Calculations on IrGaSi (Aea2, #41) (temperature: 300) with DFT (r2SCAN) yield a c-axis phonon thermal conductivity κ_ph at room temperature (Boltzmann transport equation, r²SCAN meta-GGA) of 7.76 W m⁻¹ K⁻¹.
With DFT (r2SCAN), we obtain for chalcopyrite CuBSe2 (I-42d, #122) an E_form of -0.19 eV per atom.
Calculations on YCu2O4 (C2/c) with hybrid DFT (HSE06) (remark: without scattering by spins) yield an a-axis lattice thermal conductivity at room temperature (BTE, HSE06) of 16.95 W m⁻¹ K⁻¹, a κ_lat along the b axis at room temperature from the phonon Boltzmann equation in HSE06 of 17.64 W m⁻¹ K⁻¹, a component of the lattice thermal conductivity tensor along c at room temperature (DFT-HSE06, BTE) of 17.57 W m⁻¹ K⁻¹, an isotropic average of κ_l at room temperature in the absence of isotopic disorder (HSE06 Boltzmann transport calculation) of 16.97 W m⁻¹ K⁻¹ and a κ_L along the highest-κ_L direction (BTE, HSE06, 300 K) of 17.72 W m⁻¹ K⁻¹.
Calculations on KTl3Cu4O4 (Cm, #8) (temperature: 300, bands: hse06, doping: 19) with r2SCAN's bands fitted to HSE06's (with spin-orbit coupling) yield a band gap (+) or band overlap (−) of the band structure used, in HSE06 with SOC of 1.40 eV.
Calculations on KTaSe2 (P6_3/mmc, #194) with hybrid DFT (HSE06) yield a volume of 22.4 Å³ per atom.
With DFT (r2SCAN), we obtain for Be4B6O13 (I-43m, #217) an E_form of -2.68 eV per atom.
With DFT (r2SCAN), we obtain for BeBON (R3m) a D_calc of 3.26 g/cm3, an E_compound − E_competing phases of 150 meV/atom and a cohesive energy of 6.43 eV per atom.
Calculations on hexagonal Gd2O3 (P-3m1) with hybrid DFT (HSE06) yield a calculated lowest direct bandgap of 5.85 eV and a calculated SOC-corrected band gap of 5.56 eV. Experiment gives Gd2O3 (C2/m) an optical gap of 5.1 eV (roughly, at an unstated temperature, by electron energy-loss spectroscopy, on a thinned polycrystal). Experiment gives Gd2O3 (Ia-3) a band gap of 5.2 eV.
Calculations on PtAuInBi (P2_1/m, #11) with r2SCAN, intrinsic part, bands filled at 300 K yield a r2SCAN spin Hall conductivity with spin polarization parallel to the spin current of 359 ħ/e S/cm and a σ_SH (r2SCAN) of 779 ħ/e S/cm.
Calculations on MgTa3B8 (P6/mmm, #191) (spin-orbit: if heavy) with Ziman's formula (on r2SCAN's electron-phonon coupling, with PBEsol's spin-orbit correction) yield a d ln ρ_e-ph/dT at room temperature (r2SCAN, SOC-corrected where applicable) of 0.441 % per K.
Calculations on Sc3Pt8Ga19 (P6_3/mmc, #194) with DFT (r2SCAN) yield an elastic shear modulus of 44 GPa and an elastic modulus (E) of 120 GPa.
Calculations on CaFe2O4-type CaGa2O4 with GW (G0W0 from r2SCAN) yield a calculated energy gap of 5.69 eV.
With DFT (r2SCAN), we obtain for TiSi2O6 (C2, #5) a high-frequency dielectric constant of 2.77, a lowest zone-centre optical mode frequency of 88 cm-1 and a highest phonon frequency at Γ with the non-analytical term correction of 1180 cm-1.
With Boltzmann transport at a constant relaxation time (r2SCAN's bands fitted to HSE06's, with spin-orbit coupling), we obtain for WSi2 (C222, #21) a Fermi surface complexity factor at 600 K for a hole concentration of 10²⁰ cm⁻³ of 1.9.
Calculations on GdFeNi2 (R-3m, #166) with DFT (r2SCAN) yield a largest site-resolved magnetic moment of 7.28 μB, a J_s of 0.77 T, a modulus of the electron spin polarization P(E_F) of 25 % and an energy of the lowest non-ferromagnetic order relative to the ferromagnetic state of -46 meV per magnetic atom.
With perturbation theory (r2SCAN), we obtain for Bi2Te3 (P-3m1, #164) (temperature: 600, bands: hse06, carriers: holes, doping: 19) a high-frequency dielectric constant ε_∞ used in the AMSET calculation of 19.9.
With DFT (r2SCAN), we obtain for GeTe3 (P3m1, #156) a net magnetization of 0.00 μB/atom.
Calculations on Hg2Al2Sb2TeSe (Cmm2, #35) with hybrid DFT (HSE06) yield a calculated energy gap of 0.36 eV.
Calculations on La5AsS4 (I4/mmm, #139) with linear response in r2SCAN yield an electron-phonon mass enhancement parameter λ at the r2SCAN level, after any spin-orbit coupling correction of 0.35.
With DFT (r2SCAN), we obtain for AlTi3Nb2N3 (P4/mmm) a net magnetization of 0.00 μB/atom.
Calculations on NiSn(BO3)2 (R-3, #148) (temperature: 300) with r2SCAN+U (remark: without scattering by spins) yield a maximum directional κ_L at room temperature from the r2SCAN+U phonon Boltzmann transport equation of 18.25 W m⁻¹ K⁻¹, a r2SCAN+U BTE mean phonon thermal conductivity at room temperature neglecting phonon-isotope scattering of 17.76 W m⁻¹ K⁻¹, a r2SCAN+U phonon thermal conductivity in the a direction at room temperature from Boltzmann transport theory of 18.25 W m⁻¹ K⁻¹, a b-axis κ_L at room temperature from the phonon BTE with r2SCAN+U of 18.25 W m⁻¹ K⁻¹ and a phonon thermal conductivity in the c direction at room temperature from the BTE with r2SCAN+U force constants of 14.59 W m⁻¹ K⁻¹.
Calculations on Li6Y2Mg11 (R-3m, #166) with DFT (r2SCAN) yield an elastic shear modulus of 13 GPa and an elastic modulus (E) of 35 GPa.
Calculations on CaNbO2N (Pmc2_1, #26) with hybrid DFT (HSE06) yield a calculated lowest direct bandgap of 2.79 eV.
Calculations on GeNbCl8 (Cmmm, #65) with r2SCAN+rVV10 yield a volume of 26.4 Å³ per atom.